DFT results

- CrCl3·6H2O (#15): r2SCAN+U+rVV10 hole effective mass along the c axis 6.8 m_0, m*_h,b 15 m_0, effective hole mass m_h along the reciprocal axis a* 22 m_0
- Au2HfAl (#194): DFT-r2SCAN density of states at the Fermi level 0.44 per eV per atom
- FeTi4S8 (C2/m): DFT-HSE06 computed energy band gap 0.0 eV
- YMg5Ni2 (#71): DFT-r2SCAN average Bader charge of Y 1.59 e, average Bader charge of Mg 1.18 e, average Bader charge of Ni -3.75 e
- Sc2Ni2Zn (#15): DFT-r2SCAN Ni quadrupolar coupling magnitude 18.5 MHz, highest zero-field quadrupole resonance frequency of the Ni nuclei 9.43 MHz, electric field gradient (EFG) V_zz at zinc nuclei -4.89 ×10²¹ V/m², electric field gradient asymmetry η at the zinc nucleus 0.26, Zn quadrupolar coupling magnitude 14.4 MHz, highest zero-field quadrupole resonance frequency of the Zn nuclei 4.27 MHz
- Ba2Zn3AlSn4 (#115): DFT-r2SCAN bare Drude plasma energy 4.34 eV, smallest principal value of unscreened ħω_p 0.82 eV, lowest plasmon energy 11.71 eV, total solar absorptance of an opaque surface 41 %, light transmittance τ_v of a 10 nm layer 18 %, width of the energy range where the principal components of Re ε differ in sign 0.59 eV
- Bi6GeTe10 (#166): r2SCAN+rVV10 computed minimum direct band gap 0.76 eV, computed band gap including spin-orbit coupling 0.00 eV
- ordered Cd0.25Zn0.75Te (#215): r2SCAN+rVV10 electric field gradient (EFG) V_zz at cadmium nuclei 0.00 ×10²¹ V/m², electric field gradient (EFG) V_zz at zinc nuclei -0.93 ×10²¹ V/m², electric field gradient asymmetry η at the zinc nucleus 0.00, Zn quadrupolar coupling magnitude 2.73 MHz, highest zero-field quadrupole resonance frequency of the Zn nuclei 0.819 MHz, electric field gradient (EFG) V_zz at tellurium nuclei -4.58 ×10²¹ V/m²
- SrScHfPt2 (I-4m2): DFT-r2SCAN electric field gradient (EFG) V_zz at strontium nuclei 4.75 ×10²¹ V/m², electric field gradient asymmetry η at the strontium nucleus 0.00, Sr quadrupolar coupling magnitude 35.0 MHz, highest zero-field quadrupole resonance frequency of the Sr nuclei 5.84 MHz, electric field gradient (EFG) V_zz at scandium nuclei 3.86 ×10²¹ V/m², electric field gradient asymmetry η at the scandium nucleus 0.00
- Ba2La3NpN6 (#12): DFT-r2SCAN atomic volume 19 Å³/atom
- KPu2Br6 (P-31m): r2SCAN+U magnetization M 1.2 μB per atom
- Mn3TeO8 (C2/m): DFT-HSE06 computed energy band gap 2.2 eV
- CeNI (#129): r2SCAN+rVV10 m_e* 19.00 m_0
- RbVBr3 (P63/mmc): r2SCAN+U+rVV10 shifted to the HSE06 gap n_⊥c (λ = 589 nm) 1.85, index of refraction for c-polarized light (589 nm) 1.90
- ZrSnSi2O7 (#5): DFT-r2SCAN Zr 4d orbital occupancy per atom 1.7, DOS-weighted average of E − E_VBM over occupied Zr 4d states -4.93 eV, Sn 5s orbital occupancy per atom 1.8, DOS-weighted average of E − E_VBM over occupied Sn 5s states -3.44 eV, Sn 5p orbital occupancy per atom 0.9, DOS-weighted average of E − E_VBM over occupied Sn 5p states -4.43 eV
- C23H15NO (#2): r2SCAN+rVV10 C 2p orbital occupancy per atom 2.8, DOS-weighted average of E − E_VBM over occupied C 2p states -4.84 eV, H 1s orbital occupancy per atom 0.7, DOS-weighted average of E − E_VBM over occupied H 1s states -5.69 eV, O 2p orbital occupancy per atom 4.6, DOS-weighted average of E − E_VBM over occupied O 2p states -3.14 eV
- Cu2NiSn3S8 (#166): DFT-r2SCAN B/G 1.99, longitudinal speed of sound 5.34 km/s, transverse acoustic velocity 2.93 km/s, mean sound speed 3.26 km/s, Debye temp. 360 K, amorphous limit of the lattice thermal conductivity 0.86 W m-1 K-1
- Nb2Ru5Si (#55): DFT-r2SCAN electric field gradient (EFG) V_zz at niobium nuclei -2.16 ×10²¹ V/m², electric field gradient asymmetry η at the niobium nucleus 0.45, Nb quadrupolar coupling magnitude 16.7 MHz, highest zero-field quadrupole resonance frequency of the Nb nuclei 2.74 MHz, electric field gradient (EFG) V_zz at silicon nuclei 2.38 ×10²¹ V/m², electric field gradient asymmetry η at the silicon nucleus 0.50
- AgTe2F9 (#2): DFT-r2SCAN average Bader volume per Ag atom 18.6 Å3, average Bader volume per Te atom 16.1 Å3, average Bader volume per F atom 14.2 Å3
- Sc5ZrIr4 (#123): DFT-r2SCAN density of states at the Fermi level 0.54 per eV per atom
- LaBr3 (Cmcm): DFT-HSE06 computed energy band gap 3.8 eV; vs measured: LaBr3 (P63/m): optical gap 5.4 eV (10 K, synchrotron luminescence excitation spectra)
- La2Ir3ZnSn4 (P-4m2): DFT-r2SCAN density of states at the Fermi level 0.57 per eV per atom
- RbSrTiCl6 (#9): DFT-HSE06 computed minimum direct band gap 2.73 eV
- ZrAuIn (F-43m): DFT-r2SCAN electron effective mass m_n* (density of states) 1.1 m_0, electron effective density of states (Nc) at 300 K 3e+19 cm⁻³, CB1–CB2 separation 0.99 eV, hole effective mass m_h* 1.1 m_0, density of states effective mass of holes 4.7 m_0, effective DOS N_v (T = 300 K) 2.6e+20 cm⁻³
- Ti4RuBi2 (#140): DFT-r2SCAN net magnetization 0.16 T, spin polarization P at the Fermi energy 92 %
- MnSeS (#12): r2SCAN+rVV10 average Bader volume per Mn atom 9.5 Å3, average Bader volume per Se atom 26.6 Å3, average Bader volume per S atom 24.7 Å3
- ScIrCl6 (#5): r2SCAN+rVV10 m_e* 4.30 m_0
- AuSn3Se4 (#139): r2SCAN+rVV10 ρλ along the worst axis 24.2 ×10⁻¹⁶ Ω m²
- Ac2ZnCoO6 (#148): DFT-HSE06 computed minimum direct band gap 2.47 eV, computed band gap including spin-orbit coupling 1.97 eV
- SrCeAs2 (P63/mmc): DFT-HSE06 computed minimum direct band gap 1.27 eV, computed band gap including spin-orbit coupling 1.07 eV
- Au2Sn3 (#12): DFT-r2SCAN atomic volume 25 Å³/atom
- K2HfCl8 (#12): r2SCAN + SOC spin splitting ΔE_VB 0.00 meV, valence-band spin-splitting constant 0.00 eV Å, SOC-induced conduction-band spin splitting 0.00 meV, spin-splitting strength α in the conduction band 0.00 eV Å